{"compound": "monoclinic W7HgF48", "space_group": "Pm, #6", "method": "HSE06 hybrid DFT", "calculated electronic band gap [eV]": 3.60}
{"compound": "Sr5V3O13", "space_group": "P-6", "method": "HSEsol", "calculated electronic band gap [eV]": 3.83}
{"compound": "tetragonal Lu2Ba3O5I2", "space_group": "I4/mmm, #139", "method": "DD-r²SCANH with spin-orbit coupling", "calculated electronic band gap [eV]": 5.74}
{"compound": "Li3Hf9Ni3Pd5PtAl3Sn6", "space_group": "Cm", "method": "r2SCAN meta-GGA", "calculated electronic band gap [eV]": 0.65}
{"compound": "cubic Ca3LiSiS3", "space_group": "I-43m, #217", "method": "r2SCAN meta-GGA", "calculated electronic band gap [eV]": 1.67}
{"compound": "monoclinic BiCe3Ge4O16", "space_group": "C2, #5", "method": "HSE06 hybrid DFT", "calculated electronic band gap [eV]": 0.21}
{"compound": "tetragonal Y2Si3O3N4", "space_group": "P-421m, #113", "method": "r2SCAN meta-GGA", "calculated electronic band gap [eV]": 3.28}
{"compound": "rhombohedral LiSbS2", "space_group": "R-3, #148", "method": "HSE06 hybrid DFT", "calculated electronic band gap [eV]": 1.87}
{"compound": "α-germanium(IV) nitride", "method": "HSE06 hybrid DFT", "calculated electronic band gap [eV]": 3.72}
{"compound": "tetragonal GaCd2AgTe4", "space_group": "I-42m, #121", "method": "r²SCAN+rVV10", "calculated electronic band gap [eV]": 0.96}
{"compound": "orthorhombic WCu3AsSe3", "space_group": "Cmm2, #35", "system": "without spin polarization", "method": "r2SCAN meta-GGA", "calculated electronic band gap [eV]": 0.00}
{"compound": "tetragonal Hf5Ge2Si3O20", "space_group": "I41/amd, #141", "method": "HSE06 hybrid DFT", "calculated electronic band gap [eV]": 7.00}
{"compound": "Cs2PdS", "space_group": "Cmcm", "method": "HSE06 hybrid DFT", "calculated electronic band gap [eV]": 1.26}
{"compound": "orthorhombic MgNa3P2O6N", "space_group": "C2221, #20", "method": "HSE06 hybrid DFT", "calculated electronic band gap [eV]": 5.59}
{"compound": "KBeN", "space_group": "Cmce", "method": "r2SCAN meta-GGA", "calculated electronic band gap [eV]": 1.97}
{"compound": "monoclinic MoBi16Sb15Te48", "space_group": "Cm, #8", "method": "r²SCAN+rVV10", "calculated electronic band gap [eV]": 0.45}
{"compound": "monoclinic Ti3Bi2Na2O10", "space_group": "Pc, #7", "method": "HSE06 hybrid DFT", "calculated electronic band gap [eV]": 4.03}
{"compound": "TlLa3O5", "space_group": "R-3m", "method": "r2SCAN meta-GGA", "calculated electronic band gap [eV]": 2.18}
{"compound": "orthorhombic PaNa2Br6", "space_group": "Pnnm, #58", "method": "HSE06 hybrid DFT", "calculated electronic band gap [eV]": 3.39}
{"compound": "orthorhombic SnIr18Ni8", "space_group": "Immm, #71", "method": "r2SCAN meta-GGA", "calculated electronic band gap [eV]": 0.00}
{"compound": "W2Se3S", "space_group": "P63/mmc", "method": "HSE06 hybrid DFT", "calculated electronic band gap [eV]": 1.68}
{"compound": "trigonal Cr18Si5O33(CH3)5(BO3)", "space_group": "P3, #143", "method": "r²SCAN+U+rVV10", "calculated electronic band gap [eV]": 1.99}
{"compound": "monoclinic Th3LuC4", "space_group": "Cm, #8", "method": "r2SCAN meta-GGA", "calculated electronic band gap [eV]": 0.00}
{"compound": "monoclinic RbB4CN3", "space_group": "C2/c, #15", "method": "HSE06 hybrid DFT", "calculated electronic band gap [eV]": 2.21}
{"compound": "orthorhombic AgCuPt2Rb2", "space_group": "Pmmn, #59", "method": "HSE06 hybrid DFT", "calculated electronic band gap [eV]": 0.07}
{"compound": "hexagonal Al3LaC3", "space_group": "P63mc, #186", "method": "HSE06 hybrid DFT", "calculated electronic band gap [eV]": 0.48}
{"compound": "tetragonal Zn3MgTe4", "space_group": "I-42m, #121", "method": "HSE06 hybrid DFT", "calculated electronic band gap [eV]": 2.39, "expt.": "Zn3MgTe4 (alloy, F-43m): band gap 2.4 eV (UV-vis-NIR transmittance)"}
{"compound": "In3GaO6", "space_group": "Ia-3", "method": "an optimally tuned hybrid with spin-orbit coupling", "calculated electronic band gap [eV]": 3.30}
{"compound": "monoclinic HgCu2GeSeS3", "space_group": "Cm, #8", "method": "r2SCAN meta-GGA", "calculated electronic band gap [eV]": 0.21}
{"compound": "tetragonal Hg2Rh4Fe2ScH", "space_group": "I4/mmm, #139", "method": "r2SCAN meta-GGA", "calculated electronic band gap [eV]": 0.00}
{"compound": "orthorhombic AlLaP2", "space_group": "Pnma, #62", "method": "HSE06 hybrid DFT", "calculated electronic band gap [eV]": 0.44}
{"compound": "BeGeP2", "space_group": "I-42d", "method": "r²SCANh", "calculated electronic band gap [eV]": 1.64}